Sn2S3Se [P3m1]
functional: r²SCAN+D3(BJ)
harmonic mean of the directional hole effective masses: 0.515 mₑ

FeO4Sb [I41md, tetragonal], (001) biaxial strain, ε∥ = +2.4%, ε⊥ = 0
functional: PBEsol+DMFT
largest screened d-shell local moment in the paramagnetic phase: 4.729 μB
largest instantaneous d-shell magnetic moment: 4.754 μB

AuK5O2Pt [P4/mmm, tetragonal]
functional: PBEsol
incompressibility: 24 GPa

RbRhS2 [R3m, rhombohedral], lattice fixed to that of CsRhS2
functional: r²SCAN
calculated Eg: 1.3 eV

NaO3Ta [Pnma, orthorhombic], at 3 GPa
functional: PBEsol
volume per atom: 12 Å³/atom
measured: NaO3Ta (Pnma) at ambient pressure: volume = 12.54 Å³/atom (diffraction)

MnFeCoNi [I-4m2]
functional: LDA
softest optical mode frequency at q = 0 (negative if unstable): 208.1 cm⁻¹

Nb6C [P-31m]
functional: r²SCAN
formation energy from the elements: 0.0 eV atom⁻¹

C3N3Nb2W4 [P3m1, trigonal]
functional: PBEsol
electronic DOS in a window of about ±0.4 eV centered on the Fermi energy: 0.274 states/eV per atom
G_VRH: 226.3 GPa
aggregate Young's modulus Y (VRH): 564.1 GPa
elastic modulus C11: 655.1 GPa
elastic modulus C12: 233.9 GPa
elastic modulus C13: 184.3 GPa

MnCo3Pt2Ni2 [P-4m2], at 16 GPa
functional: r²SCAN+rVV10
electronic DOS in a window of about ±0.2 eV centered on the Fermi energy: 0.542 states/eV per atom
spin polarization P close to the Fermi level: -49.44 %
maximum site-projected spin moment: 3.627 μB

O1-NiO2
functional: optB86b-vdW
remark: doubtful: it relaxed to a cell whose proportions differ from the given one's by over 8%
volume per atom: 10 Å³/atom

hexagonal Gd2O2S [P-3m1], +2.25% biaxial strain in the (11-20) plane
functional: r²SCAN
maximum site-projected spin moment: 6.754 μB
measured: unstrained Gd2O2S (P-3m1): ordered moment = 6.78 μB (powder, for Gd, 1.8 K, magnetisation plateau above 12 T)

Ga2LaSi2 [P-3m1, trigonal]
functional: BEEF-vdW
formation energy from the elements: -0.3 eV atom⁻¹

CrNNb [P4/nmm, tetragonal], +1.6% isotropic strain within the (100) plane
functional: r²SCAN
volume per atom: 11 Å³/atom
measured: unstrained CrNNb (P4/nmm): volume = 11.36 Å³/atom (diffraction)

AuScTe2 [R-3m, rhombohedral]
functional: MACE-MPA-0 (machine-learned potential)
formation energy from the elements: -0.6 eV atom⁻¹

MnAc2O4 [I4/mmm]
functional: PBEsol
incompressibility: 135 GPa

BiO12Sb7 [P1, triclinic]
functional: rev-vdW-DF2
calculated smallest direct gap: 2.357 eV

RbF5 [I41/amd], on the lattice of KF5
functional: PBEsol
harmonic mean of the directional hole effective masses: 0.598 mₑ

TiPt2SSe5 [Cm]
functional: LDA
remark: doubtful: it includes the strain energy of another functional's geometry
formation energy from the elements: -0.6 eV atom⁻¹

C14H16N2S6 [P-1, triclinic], at 4 GPa
functional: MVS
remark: doubtful
harmonic mean of the directional hole effective masses: 1.277 mₑ

S3Sb2, free-standing 2D crystal, +0.8% uniaxial strain along the shortest lattice vector
functional: PBEsol
electron affinity χ: 4.3 eV

C6N4 [P-43m, cubic]
functional: r²SCAN+D3(BJ)
volume per atom: 6 Å³/atom

chalcopyrite CdSiAs2 [I-42d], at 1 GPa
functional: HSE06
a-axis length: 5.889 Å
lattice constant c: 10.89 Å
density: 5.108 g/cm^3
⟨dNN⟩: 2.424 Å
shortest As–neighbor distance in the first coordination shell: 2.352 Å
largest As–ligand distance in the first coordination shell: 2.638 Å
measured: CdSiAs2 (I-42d) at ambient pressure: a = 5.885, c = 10.881 Å (experimental value quoted from earlier work); CdSiAs2 (chalcopyrite, I-42d) at ambient pressure: density = 5.12 g/cm³ (298 K, X-ray)

Ag4Au3Mg2 [C2/m, monoclinic], at 20 GPa
functional: MS-PBEl
electronic DOS in a window of about ±0.2 eV centered on the Fermi energy: 0.216 states/eV per atom

MnSTe [F-43m, cubic]
functional: HSE06
volume per atom: 19 Å³/atom

Pt2Pd5 [C2/m]
functional: PBEsol
volume per atom: 15 Å³/atom

L12 FePd3 [Pm-3m], -2.4% uniaxial strain along [110], other dimensions held
functional: LDA
magnetic moment per atom: 1.1 μB/atom
measured: unstrained FePd3 (Cu3Au type, Pm-3m): saturation moment per atom = 1 μB (approximate value)

AsS [Fm-3m, cubic]
functional: MACE-MPA-0 (machine-learned potential)
remark: doubtful: it includes the strain energy of another functional's geometry
formation energy from the elements: 0.2 eV atom⁻¹
measured: As4S4 (P21/c): formation enthalpy = -138.1 kJ/mol, or -0.1789 eV/atom (298 K)

S2Sc2Te [Immm, orthorhombic], +3% isotropic strain within the (001) plane
functional: HSE06
CBM effective mass: 0.63 mₑ

GaAl4N2As3 [R3m]
functional: PBEsol
formation energy from the elements: -0.4 eV atom⁻¹

HfSSe3Te2Zr2 [Cm, monoclinic]
functional: r²SCAN+D3(BJ)
a-axis length: 14.44 Å
length of lattice vector b: 3.823 Å
lattice constant c: 9.446 Å
density: 5.936 g/cm^3
⟨dNN⟩: 2.676 Å
lattice angle β of the conventional cell: 108.3 degrees

CuIn5 [P4/mmm, tetragonal], -4.5% isotropic strain within the (100) plane
functional: PBEsol
remark: doubtful
energy relative to the unstrained structure: 18.39 meV/atom

CdCuSe4Ti [I-4, tetragonal]
functional: SG4
formation energy from the elements: -0.4 eV atom⁻¹